According to PET-OMat-S (machine-learned potential), intermetallic FeCoPtNi in #47 (-2% uniaxial strain along [010]) has an average volume per atom of 12 Å^3/atom.
According to PBE, Hf3ZrO8 in Amm2 (+1.5% biaxial strain in the (001) plane) has an average volume per atom of 12 Å^3/atom.
According to PET-OMat-S (machine-learned potential), ordered In₀.₅Ga₀.₅N in #156 has an average volume per atom of 14 Å^3/atom.
At the PBE level, Co2SnBi in P21 (at 4 GPa) shows an average volume per atom of 17 Å^3/atom.
At the LDA level, ordered Zr₀.₅Ti₀.₅N in #166 (-1% biaxial strain in the (0001) plane) shows an average volume per atom of 10 Å^3/atom.
According to PBEsol, LiFeSb in P4/nmm has an average volume per atom of 17 Å^3/atom.
At the PBE level, Li2MnCoAs2 in P-4m2 (+1.6% uniaxial strain along [100]) (remark: doubtful) shows an average volume per atom of 15 Å^3/atom.
At the LDA level, cobalt nickel germanide (CoNiGe₂) in #26 shows an average volume per atom of 13 Å^3/atom.
According to GFN1-xTB (tight binding), ordered AlP₀.₂₅As₀.₇₅ in #38 has an average volume per atom of 22 Å^3/atom.
At the PBEsol level, SnSi₂O₆ in #5 (-1.5% biaxial strain in the (001) plane) shows an average volume per atom of 14 Å^3/atom.
At the PBEsol level, indium nitride (+3% biaxial strain in the (0001) plane) shows an average volume per atom of 16 Å^3/atom. Measurements on unstrained InN (P63mc) find a volume of 15.39 Å³/atom (diffraction).
At the PBE level, GaInSc₂Cd₂O₈ in #12 (-3% biaxial strain in the (010) plane) shows an average volume per atom of 13 Å^3/atom.
According to CHGNet 0.3.0 (machine-learned potential), NbMoO5 in Amm2 (at 4 GPa) has an average volume per atom of 14 Å^3/atom.
According to PBEsol, Nb₂CO in #166 (+1% uniaxial strain along [1-100]) has an average volume per atom of 11 Å^3/atom.
According to PBEsol, aluminum vanadium sulfide (AlVS₄) in #65 has an average volume per atom of 18 Å^3/atom.
At the PET-OMat-S (machine-learned potential) level, Zn₄Hg₄S₇Se in #156 (-1.5% uniaxial strain along [0001]) shows an average volume per atom of 24 Å^3/atom.
According to rev-vdW-DF2, AlIn3O6 in R3 (+1.6% biaxial strain in the (0001) plane) has an average volume per atom of 12 Å^3/atom.
At the r2SCAN level, ordered Sn₀.₂₅Si₀.₇₅ in #11 shows an average volume per atom of 23 Å^3/atom.
According to r2SCAN, L12 Cu₃Pd has an average volume per atom of 12 Å^3/atom. When it is measured, the volume is 12.56 Å³/atom (diffraction).
At the SCAN level, TaBGe₂ in #156 shows an average volume per atom of 17 Å^3/atom.
According to PBEsol, yttrium scandium nitride (YSc₂N₃) in #123 (+1.5% biaxial strain in the (100) plane) has an average volume per atom of 13 Å^3/atom.
According to r2SCAN, intermetallic YNbCoAu in #38 (at 3 GPa) has an average volume per atom of 18 Å^3/atom.
According to PBEsol, WPbO4 in Pnna has an average volume per atom of 14 Å^3/atom. When WPbO4 (I41/a) is measured, the volume is 14.87 Å³/atom (1 K, diffraction).
At the SevenNet-0 (machine-learned potential) level, TiSr₂N₂Br₂ in #139 (remark: doubtful: it relaxed to a cell whose proportions differ from the given one's by over 8%) shows an average volume per atom of 21 Å^3/atom.